Simulation summary

- GeSn [P-6m2, hexagonal], lattice fixed to that of SiSn: PBEsol calculated energy gap 0.0 eV
- MgK2ZnH6 [Fm-3m]: HSE06 calculated energy gap 1.5 eV
- MgHg3ZnTe5 (magnesium mercury zinc telluride) [R3m, rhombohedral], external pressure of 6 GPa: HISS calculated energy gap 1.2 eV
- Sc-Ir-Ni compound Sc2IrNi3 [R-3m, rhombohedral]: HISS calculated energy gap 0.0 eV
- Sb4Se4BrCl3 [P3m1, trigonal], -2.4% axial strain in the [1-100] direction: r2SCAN0 calculated energy gap 2.3 eV
- CdSiO3 [Ibam, orthorhombic]: HSE06 calculated energy gap 4.3 eV [expt.: CdSiO3 (P21/c): band gap 5.1 eV (powder, 10 K, synchrotron UV-VUV luminescence excitation edge)]
- LaSc2Si3 (lanthanum scandium silicide) [P4/mmm, tetragonal], lattice fixed to that of LaSc2Al3: LDA (VWN) calculated energy gap 0.0 eV
- AcSBr [P4/nmm, tetragonal], +2.4% axial strain along [001] at fixed cross-section: r2SCANh calculated energy gap 4.2 eV
- Ta-Rh compound Ta5Rh [P4/mmm, tetragonal], +2% (001) biaxial strain, out-of-plane dimension fixed: HSE06 calculated energy gap 0.0 eV
- PdSO4 [C2/c]: r2SCAN (remark: doubtful: it relaxed to a cell whose proportions differ from the given one's by over 8%) calculated energy gap 1.5 eV
- BaGeF4 [Amm2, orthorhombic]: HSE06 calculated energy gap 5.1 eV
- CaBaPCl [R3m, rhombohedral]: ωB97X calculated energy gap 6.6 eV
- InZn2NO2 [Cmc2_1, orthorhombic]: sX-LDA calculated energy gap 1.5 eV
- PtMnTe4 [P2/m]: rVV10 (remark: not the ground state) calculated energy gap 0.0 eV
- Ca-Pd-Ni-Zn compound Ca2PdNiZn [Imm2, orthorhombic], +3% (001) biaxial strain, out-of-plane dimension fixed: HSE06 calculated energy gap 0.0 eV
- 3R-MoTe2 [R3m], +3% biaxial strain in the (0001) plane: HSE06 calculated energy gap 0.8 eV [expt.: unstrained MoTe2 (phase not stated): band gap 1.0 eV (approximate)]
- KRbBr2F2 [Cmcm, orthorhombic]: DD-RSH-CAM+SOC calculated energy gap 5.5 eV
- Ta-Ru-Ir-Cu compound TaRuIrCu [Pmmm, orthorhombic]: HSE06 calculated energy gap 0.0 eV
- MgCdO2 (magnesium cadmium oxide) [R-3m, rhombohedral]: HSE06 calculated energy gap 2.9 eV
- LiRuF6 (lithium ruthenium fluoride) [P312, trigonal], (11-20) biaxial strain, ε = +1%: BLYP calculated energy gap 1.1 eV
- InGa3Al4P8 [R3m]: HSE06 calculated energy gap 1.9 eV
- In2AgSn2 [P-3m1]: LDA calculated energy gap 0.0 eV
- Ir-In compound Ir3In [Pm-3m, cubic], lattice fixed to that of Pt3In: sX-LDA calculated energy gap 0.0 eV
- GeS2 [P3_121, trigonal], +1.5% (0001) biaxial strain, out-of-plane dimension fixed: mBJ calculated energy gap 2.7 eV [expt.: unstrained GeS2 (amorphous): optical gap 3.07 eV (298 K, Tauc gap)]